At the DFT (PBEsol) level, LaAgW$_2$O$_8$ (C2/m, #12) (-3% (001) biaxial strain, out-of-plane dimension fixed) shows a calculated band gap of 2.7 eV.
According to DFT (PBEsol), tetragonal PbTiO3 (P4mm) (+0.5% biaxial strain in the (001) plane) has a volume of 13 Å³ per atom. Experimentally, unstrained PbTiO3 (P4mm) has a volume of 12.67 Å³/atom (158 K, diffraction).
At the rSCAN level, Cd$_3$ZnPbSeTe$_4$ (C222, #21) (remark: doubtful) shows a hole mass (harmonic mean over directions) of 0.532 m_e.
At the DFT (PBE) level, Sr$_2$ZrRuO$_6$ (P4/mmm, #123) (P = 10 GPa) shows a volume of 13 Å³ per atom.
According to SevenNet-0 (machine-learned potential), CdRuP$_2$ (R3m, #160) (remark: doubtful: it relaxed to a cell whose proportions differ from the given one's by over 8%) has a lowest optical phonon at the zone centre (negative if imaginary) of -93.59 cm⁻¹.
At the vdW-DF-C09 level, AlGaHfMoO$_8$ (Cm, #8) (biaxially strained by +1.2% in the (010) plane) shows an energy relative to the unstrained cell of 3.542 meV/atom and a mean in-plane stress, positive in tension of 3.699 GPa.
At the HSE06@PBE level, ordered Sn$_{0.25}$Si$_{0.75}$O$_2$ (C2/m, #12) (uniaxial strain ε = -1% along [010]) shows a calculated band gap of 5.5 eV.
At the PW91 level, TaNbCN (Pm) (+2% biaxial strain in the (001) plane) shows a calculated band gap of 0.0 eV.
According to DFT (LDA), BaPbZr$_2$O$_6$ (Cm, #8) has a mean electron effective mass of 0.67 electron masses.
According to SevenNet-0+D3(BJ) (machine-learned potential), Mg$_2$HfSiO$_6$ (R3, #146) has a formation energy of -3.0 eV per atom.
At the DFT (PBEsol) level, hexagonal RbSr2AsBr2 (P-6m2) shows an elastic Debye temperature of 188.1 K.
According to HSEsol, ordered Sc$_{0.5}$Al$_{0.5}$N (C2/m, #12) (+4.5% [010]/[100] shear strain) has a calculated smallest direct gap of 2.813 eV.
According to r2SCAN+D3(BJ), LaYAl$_2$O$_6$ (I$\bar{4}$2m, #121) (biaxially strained by +1% in the (100) plane) has a mean electron effective mass of 0.63 electron masses.
According to DFT (LDA), Co2NiSi6 (I4/mmm) (+2% biaxial strain in the (100) plane) has a density of states within about 0.2 eV of the Fermi level of 0.276 states/eV per atom.
According to DFT (PBEsol), LaYLuScO$_6$ (R3, #146) has a mean electron effective mass of 0.58 electron masses.
According to rev-vdW-DF2, CdPbSSe (R3m) (+2% biaxial strain in the (10-10) plane, other dimensions held) has an energy relative to the unstrained cell of 7.620 meV/atom and a mean in-plane stress, positive in tension of 2.215 GPa.